Calculated properties

Within PET-MAD-S 1.6 (machine-learned potential), BeZn3S2Se2 [Pm, monoclinic] is found to have an enthalpy of formation of -0.94 eV per atom.
In5SnSb3Te [P1, triclinic] (-3.6% uniaxial strain along [010], other dimensions held) was studied in r2SCAN (remark: without LO-TO splitting), where its top zone-centre optical mode equals 198 1/cm.
Sc3Rh2Zn [P4/mmm, tetragonal] was studied in PBEsol, where its calculated density equals 6.692 g/cm^3, its average nearest-neighbor distance equals 2.774 angstrom, its a equals 3.192 angstrom, its c-axis length equals 9.887 angstrom and its avg. NN distance at the Rh site (8 neighbors) equals 2.765 angstrom.
Within r2SCAN, ZrZn2 [P-62m] (remark: doubtful: the average over energy may be far from the value at the Fermi level itself, and can even change the other way) is found to have a near-Fermi-level density of states (DOS, window half-width ≈ 0.2 eV) of 0.314 states/eV per atom.
Within M08-HX, Cd2HgS2Se [Cm] is found to have a computed Eg of 3.52 eV.
Within PBEsol, Y3PdMg2 [P4/mmm, tetragonal] is found to have an elastic stiffness c33 of 57.74 GPa, an elastic stiffness c44 of 30.28 GPa, a Hill-averaged Poisson ratio of 0.305, a longitudinal sound speed in the polycrystalline material of 4.277 km/s, a S-wave velocity of the polycrystalline material of 2.267 km/s and a θD from elastic constants of 260.3 K.
Sr2PdPtAs2 [Pc, monoclinic] was studied in SOGGA, where its mean atomic volume equals 22.5 Å³/atom.
Within SevenNet-0+D3(BJ) (machine-learned potential), LiAg4F5 [I4/m, tetragonal] (remark: doubtful: the cell is unstable against strain in DFT) is found to have an arithmetic mean of the Voigt and Reuss shear moduli of 11.66 GPa, a Young's modulus (Voigt–Reuss–Hill average) of 32.23 GPa, an elastic stiffness c11 of 70.66 GPa, an elastic stiffness c12 of 46.58 GPa, an elastic stiffness c13 of 34.94 GPa and an elastic stiffness c33 of 49.06 GPa.
marshite (cuprous iodide) (at 0.5 GPa) was studied in GFN1-xTB (tight binding), where its mean atomic volume equals 29.4 Å³/atom. Experimentally, CuI (F-43m) at ambient pressure has a volume of 29.08 Å³/atom (diffraction).
In2BiSb [P4mm, tetragonal] was studied in WC (remark: doubtful: it includes the strain energy of another functional's geometry), where its enthalpy of mixing ΔH_mix from the P4/nmm end members InBi and InSb equals 2.052 meV/atom.
Within r2SCAN, LaAuGa6 [P4/mmm, tetragonal] (at 15 GPa) is found to have a lowest optical phonon frequency at Γ (imaginary shown as negative) of 49.66 1/cm.
Within r2SCAN, In3Ga2As2Bi3 [R3m, rhombohedral] is found to have an enthalpy of formation of -0.16 eV per atom.
Within PBEsol, SnCdHg3S5 [R3m, rhombohedral] is found to have a mean atomic volume of 26.5 Å³/atom.
Within PBEsol, AlSnS2 [R-3m, rhombohedral] is found to have an enthalpy of formation of -0.80 eV per atom.
NaAlSe2 [C2, monoclinic] was studied in r2SCANh, where its computed Eg equals 3.81 eV.
RbCdSbBr3Cl3 [P1] (+0.8% uniaxial strain along [100]) was studied in r2SCAN, where its a equals 7.085 angstrom, its lattice constant b equals 7.056 angstrom, its c-axis length equals 7.347 angstrom, its calculated density equals 3.472 g/cm^3, its average nearest-neighbor distance equals 2.766 angstrom and its shortest Sb nearest-neighbour distance equals 2.668 angstrom.
TiSnSe4 [C2/m] (+2.4% biaxial strain in the (100) plane, other dimensions held) was studied in HSEsol+SOC, where its near-Fermi-level density of states (DOS, window half-width ≈ 0.2 eV) equals 0.228 states/eV per atom.
HgZn4Te4S [I-4] was studied in r2SCAN, where its S-wave velocity of the polycrystalline material equals 1.995 km/s and its θD from elastic constants equals 219.4 K.
Within OFR2, Hf3Zr3Rh4Cu2 [I4/mmm] is found to have a computed Eg of 0.00 eV.
IBr (iodine bromide) [P2_1/c, monoclinic] was studied in PBEsol+D3, where its lowest optical phonon frequency at Γ (imaginary shown as negative) equals 16.27 1/cm.
Within r2SCAN+D3(BJ), KCaSb [P4/nmm] is found to have a computed Eg of 1.93 eV.
CdIrZn2 [I-4m2, tetragonal] was studied in PET-OMat-S (machine-learned potential) (remark: without LO-TO splitting), where its top zone-centre optical mode equals 195 1/cm.
Ba2Ag3Ga [Pmm2, orthorhombic] was studied in optB88-vdW, where its near-Fermi-level density of states (DOS, window half-width ≈ 0.2 eV) equals 0.605 states/eV per atom.
Within PET-OMat-S (machine-learned potential), Hg2Cd2S3Te [R3m] is found to have an elastic stiffness c44 of 13.08 GPa, a Hill-averaged Poisson ratio of 0.350, a longitudinal sound speed in the polycrystalline material of 3.245 km/s, a S-wave velocity of the polycrystalline material of 1.557 km/s and a θD from elastic constants of 169.9 K.
Within PBEsol, SnGe4O9 [C2, monoclinic] is found to have a static εr of 21.2.
Hf3MoW2N6 [R32, rhombohedral] was studied in PET-MAD-S 1.6 (machine-learned potential), where its maximum phonon frequency at Γ (simulation cell) equals 571.5 1/cm.
Within HSE06, Ni9Cu2Ag [C2/m, monoclinic] is found to have a net spin moment of 0.67 μ_B/atom.
Within MS-PBEl, IrPt4 [I4/m, tetragonal] (-1% uniaxial strain along [110]) is found to have a mean atomic volume of 14.7 Å³/atom.
AgCuAl2Se4 [I-4, tetragonal] was studied in LC-ωPBE, where its computed minimum direct energy gap equals 7.101 eV, its arithmetic mean of the Voigt and Reuss shear moduli equals 26.35 GPa, its Young's modulus (Voigt–Reuss–Hill average) equals 70.39 GPa, its elastic stiffness c11 equals 94.21 GPa, its elastic stiffness c12 equals 57.87 GPa and its elastic stiffness c13 equals 61.06 GPa.
Within PBEsol, AgF2H [P63/mmc] is found to have a static εr of 7.3.
MgSiO3 (magnesium metasilicate) [R32, rhombohedral] was studied in PBEsol, where its bulk modulus B equals 212 GPa. As measured, MgSiO3 (akimotoite) has a bulk modulus of 212 GPa (adiabatic).
Within AM05, normal spinel dizinc stannate (on the lattice of Zn2PbO4) is found to have a lowest optical phonon frequency at Γ (imaginary shown as negative) of 84.31 1/cm.